First-principles data

tetragonal RbGeO (I4/mmm, tetragonal), at a pressure of 3 GPa by GGA-PBEsol -> density of electronic states g(E) within roughly 0.2 eV on either side of the Fermi level 0.253 states/eV per atom
orthorhombic SrNiPdAlSi (Pma2, orthorhombic) by MACE-MPA-0 (machine-learned potential) -> V/N 18.3 Å³/atom
L12 TiIr3, at a pressure of 8 GPa by TPSS -> density of electronic states g(E) within roughly 0.2 eV on either side of the Fermi level 0.659 states/eV per atom, ⟨v_F⟩ 4.890 10⁵ m/s
tetragonal CoNi2Hg (P4/mmm, tetragonal), in the CoNi2Zn lattice by r²SCAN -> longitudinal acoustic velocity (polycrystalline average) 5.996 km s⁻¹, shear sound speed (polycrystalline) 2.789 km s⁻¹, θ_D^el 418.8 K
orthorhombic FeCuNi5 (Imm2, orthorhombic) by EAM (force field) -> bulk elastic modulus 157 GPa
monoclinic FeMnO3 (P21/m, monoclinic) by AM05 -> net spin moment 1.40 μB per atom
CuGeF4 (C2/c), at 9 GPa by AM05 -> net spin moment 0.17 μB per atom
hexagonal RbPbBi (P63mc, hexagonal) by PET-MAD-S 1.6+D3(BJ) (machine-learned potential) -> G_H 12.16 GPa, VRH Young's modulus 30.59 GPa, C11 34.11 GPa, C12 13.92 GPa, C13 14.64 GPa, C33 34.56 GPa
tetragonal Sr4Al5La (P4/mmm, tetragonal), in the Sr4Mg5La lattice by r²SCAN+rVV10 (remark: doubtful) -> density of electronic states g(E) within roughly 0.2 eV on either side of the Fermi level 0.607 states/eV per atom
tetragonal Zr2WSi2 (P4/mbm, tetragonal), +2.4% biaxial (001) strain at constant perpendicular cell length by MACE-MPA-0 (machine-learned potential) -> ΔE vs. the undeformed cell 22.94 meV/atom, ⟨σ_∥⟩ (tension positive) 8.566 GPa
monoclinic CdPO2F (P21/m, monoclinic) by HSE06+D3 -> calculated direct band gap 2.926 eV
tetragonal V6Ga2C (I4/mmm, tetragonal), (100)-plane biaxial strain: +1.5% by BEEF-vdW (remark: doubtful: the cells may differ in a second way, such as a distortion that only some of them made, so their differences needn't come from the stated change) -> density of electronic states g(E) within roughly 0.2 eV on either side of the Fermi level 0.729 states/eV per atom
tetragonal MgMnSi (P4/nmm, tetragonal) by GGA-PBEsol -> C13 58.28 GPa, C33 180.2 GPa, C44 51.22 GPa, maximum local spin moment 1.808 Bohr magnetons, E_MCA (positive: easy axis, negative: easy plane) 0.078 meV/atom, uniaxial magnetocrystalline anisotropy constant K_u (positive for easy axis) 0.830 MJ/m³
tetragonal SrNi2P2 (I4/mmm, tetragonal) by HSE06 -> C33 70.94 GPa, C44 45.27 GPa, VRH Poisson's ratio 0.242, longitudinal acoustic velocity (polycrystalline average) 4.794 km s⁻¹, shear sound speed (polycrystalline) 2.796 km s⁻¹, θ_D^el 361.3 K [observed: SrNi2P2 (Immm): Debye temperature = 348 K (calorimetric, specific heat)]
KHBr2 (I4/mcm), +4.5% shear strain between [001] and [100] by rSCAN -> hole effective mass (harmonic mean over directions) 1.054 mₑ, ΔE vs. the undeformed cell 0.995 meV/atom, shearing stress 0.257 GPa
MgMn2Hg2Te5 (Cm), spins alternating (010) planes by BEEF-vdW (remark: doubtful: it includes the strain energy of another functional's geometry) -> ΔE vs. FM start -43.98 meV per Mn atom
tetragonal TiMnFe2Ir2Al2 (I-4, tetragonal) by r²SCAN (remark: doubtful: it includes the strain energy of another functional's geometry) -> energy relative to the P-4m2 ordering with 100% unlike pairs 27.77 meV/atom
monoclinic KCN5O2 (P21/c, monoclinic) by GGA-PBEsol -> cell parameter a 4.918 Å, b lattice parameter 13.26 Å, c 8.002 Å, density 1.956 g/cm³, average nearest-neighbour interatomic distance 1.464 Å, angle between the a and c axes of the conventional cell 94.45 degrees
Pu2Pt2Ge (P4/mbm) by GGA-PBEsol (remark: not the ground state) -> density of electronic states g(E) within roughly 0.2 eV on either side of the Fermi level 2.779 states/eV per atom, spin polarization P close to the Fermi level 85.99 %, G_H 32.95 GPa, VRH Young's modulus 90.62 GPa, C11 143.4 GPa, C12 99.55 GPa
monoclinic C8H6Se2 (P21/c, monoclinic), at a pressure of 1 GPa by rVV10 -> calculated direct band gap 2.300 eV
hexagonal TaWMo2Se8 (P-6m2, hexagonal), (0001)-plane biaxial strain: +3% by GFN1-xTB (tight binding) (remark: doubtful: it relaxed to a cell whose proportions differ from the given one's by over 8%) -> density of electronic states g(E) within roughly 0.4 eV on either side of the Fermi level 0.350 states/eV per atom, ΔE vs. the undeformed cell 17.71 meV/atom, ⟨σ_∥⟩ (tension positive) 4.623 GPa
KNbO3 (Pm-3m) by HSE12 -> calculated direct band gap 3.952 eV
Sn3Pb2Si3 (P3m1), at 1 GPa by r²SCAN -> V/N 29.9 Å³/atom
monoclinic C2H5F6N2As (P21/c, monoclinic) by rVV10 -> E_f -1.13 eV atom⁻¹
KScTe4 (P4/nbm) by r²SCAN -> V/N 32.5 Å³/atom
orthorhombic Ca8Pd5AuZn2 (Fmm2, orthorhombic), Fmm2 ordering, 50% unlike pairs by SevenNet-l3i5 (machine-learned potential) -> V/N 24.7 Å³/atom
monoclinic Cu2CdSiSe3Te (Cm, monoclinic) by GGA-PBEsol -> E_f -0.30 eV atom⁻¹
monoclinic IrPt5 (C2/m, monoclinic), at a pressure of 16 GPa by GGA-PBEsol -> bulk elastic modulus 386 GPa
tetragonal Nb5Ru (P4/mmm, tetragonal) by r²SCAN -> V/N 17.2 Å³/atom
La2FeIr4Si3 (P-4m2) by r²SCAN (remark: not the ground state) -> E_f -0.96 eV atom⁻¹
rhombohedral BaOsF6 (R-3m, rhombohedral) by HSE06 -> maximum local spin moment 1.244 Bohr magnetons
KrF3 (P21/c) by HISS+SOC -> calculated bandgap 5.15 eV